Calculated properties

compound; symmetry; case; observed; method; remark; result
lanthanum copper oxide (LaCuO3); P21/c, #14; (001) slab, 12.5 Å film; -; HSE06; -; "⟨d_NN⟩ 1.911 Å; extent of the slab's atomic coordinates along the surface normal 11.30 Å; shortest nearest-neighbor distance 1.783 Å"
Rh-Pt compound Rh2Pt; P-3m1, #164; -; -; TM; -; formation energy per atom -0.01 eV per atom
Ca-Mg-Al compound CaMgAl4; F-43m, #216; Y_{Ca}, 1 in 8; -; AM05; doubtful: it includes the strain energy of another functional's geometry; substitutional energy -0.70 eV
cobalt orthotitanate; Imma, #74; neutral Vac_{O} (next to 3 Co and 1 Ti), 28-atom cell, from the pure elements; -; r2SCAN; not the ground state; ΔE_f 4.63 eV
NbW; Fd-3m; -; -; HSE06; -; "N(E) within ~0.2 eV of E_F 0.603 states/eV per atom; Fermi-surface average of v_F 7.780 10⁵ m/s"
Fe5Pt2Pd2Ni; P4mm; -; -; EAM (force field); -; bulk modulus B_0 180 GPa
PtCu3; Pm-3m; Ca substituting for Cu, 1 in 24; -; r2SCAN+SOC; doubtful: it includes the strain energy of another functional's geometry; substitutional energy 0.03 eV
La6GeAs3S2; P-1, #2; Al_{As} (site 2 of 2), 1 in 9; -; SG4; -; N(E) within ~0.4 eV of E_F 0.394 states/eV per atom
lanthanum lutetium tantalum oxide (LaLuTa2O8); P2, #3; Sn_{Ta} (site 2 of 2), 1 in 4; -; r2SCAN; -; "lattice parameter a 5.200 Å; cell parameter along the b axis 5.627 Å; unit cell dimension c 5.368 Å; mean dopant-site bond length (CN = 6) 2.087 Å; per-atom volume change ΔV/V_0 0.533 %"
Ni-Pd-Ag compound Ni3Pd2Ag3; C2, #5; -; -; MACE-MPA-0 (machine-learned potential); -; formation energy per atom 0.18 eV per atom
dinickel germanide; P63/mmc, #194; Sn_{Ge}, 1 in 12; -; r2SCAN; -; "lattice parameter a 4.004 Å; unit cell dimension c 5.050 Å; mean dopant-site bond length (CN = 11) 2.588 Å; per-atom volume change ΔV/V_0 1.566 %"
La-Sc-Ni compound LaScNi10; Pmmm, #47; neutral B_{i}, 24-atom cell; -; r2SCAN+rVV10; -; "N(E) within ~0.4 eV of E_F 0.884 states/eV per atom; spin polarization ratio near the Fermi energy -43.48 %; net μ_spin per cell 5.958 μB; largest atomic spin magnetic moment 0.556 μB"
Ru-Pt compound RuPt; P4/mmm, #123; neutral Vac_{Pt}, 32-atom cell, Pt-rich; -; PBEsol; -; ΔE_f 2.29 eV
ScHfRuCo; F-43m; -; -; PBEsol; -; formation energy per atom -0.55 eV per atom
HfS2; Cmc21; -; -; rev-vdW-DF2; -; mean atomic volume 22.3 A^3/atom
AgHg2GaS4; I-42m; Cd substituting for Ag, 1 in 4; -; r2SCAN; -; "calculated max. energy gap near E_F 0.482 eV; calculated occupied-unoccupied gap 0.000 eV"
zirconium tin platinum sulfide (ZrSnPt2S8); P3m1, #156; neutral Vac_{S} (site 5 of 8), 36-atom cell; -; r2SCAN0; -; "calculated max. energy gap near E_F 1.354 eV; calculated occupied-unoccupied gap 1.354 eV"
ordered Hf0.8Zr0.2C; I4/mmm, #139; (110) slab, 9.2 Å film; -; HSE12s; -; N(E) within ~0.2 eV of E_F 0.101 states/eV per atom
Mg-Pt-Ni compound MgPt2Ni; P4/mmm, #123; neutral Vac_{Ni}, 32-atom cell; -; PBEsol; doubtful; net μ_spin per cell 5.303 μB
Co4Ni3Ag; P-4m2; neutral Co vacancy (site 1 of 3), 32-atom cell; -; PBEsol; -; "N(E) within ~0.4 eV of E_F 1.168 states/eV per atom; spin polarization ratio near the Fermi energy -64.94 %; net μ_spin per cell 32.14 μB; largest atomic spin magnetic moment 1.793 μB"
Pb2Sn4S3Se3; P2/m, #10; (110) slab, 3.6 Å film; -; r2SCAN+rVV10; -; IP 4.73 eV
SrSn2Se3; P-3m1; neutral Sn vacancy, 24-atom cell; -; r2SCANh; -; "calculated max. energy gap near E_F 0.635 eV; calculated occupied-unoccupied gap 0.508 eV"
Rb2Cd2SSe2; C2/m, #12; -; -; OFR2; -; CBM effective mass 0.22 m0
ilmenite-type magnesium metagermanate; R-3, #148; As_{Ge}, 1 in 8; undoped MgGeO3 (Pbca): optical gap = 5.68 eV (polycrystal, 295 K, diffuse reflectance); PBEsol; -; "calculated max. energy gap near E_F 2.514 eV; calculated occupied-unoccupied gap 0.047 eV"
TaNb2Mo5; I4/mmm; (100) surface, 4.5 Å film; -; r2SCAN; -; work function 4.45 eV
Ti-Nb-Pd compound Ti2NbPd8; C2/m, #12; (100) slab, 13.2 Å film; -; mBEEF; -; work function 3.70 eV
CaCo2P2; P4/nmm; (100) surface, 15.4 Å film; -; HSE06; doubtful: it includes the strain energy of another functional's geometry; surface energy γ 1.14 J m⁻²
KCd2F5; Immm; -; -; PBEsol; -; CBM effective mass 0.46 m0
CsRbBr2F2; Cmcm, #63; -; -; LDA; -; elastic Debye temperature θ_D 174.5 K
magnesium zinc oxide (Mg4Zn3O7); I4/mmm, #139; Ag_{Zn} (site 2 of 2), 6.67% Ag; -; HISS; doubtful; calculated max. energy gap near E_F 2.474 eV
zirconium gallium oxide (Zr3GaO); Cmcm, #63; -; -; r2SCAN+D3(BJ)+SOC; -; N(E) within ~0.4 eV of E_F 0.513 states/eV per atom
InGa2Al3Sb2P4; P1, #1; -; -; MN15-L; -; calculated bandgap energy 1.36 eV